Calculated properties

formula	method	remark	result	measured
trigonal Cs3Bi2Br9	optB86b-vdW	-	calculated minimum vertical gap between the valence and conduction bands 2.42 eV	optical gap = 2.66 eV (powder, diffuse reflectance)
orthorhombic perovskite TbFeO3	RPBE	4f levels left out	calculated band gap 0.76 eV	-
ilmenite NaBiO3	HSE06, corrected for spin-orbit coupling	-	calculated band gap 2.81 eV	band gap = 2.6 eV
ReO3-type ScF3	BLYP	-	average volume per atom 17.1 Å3/atom	volume = 16.15 Å³/atom (300 K, diffraction)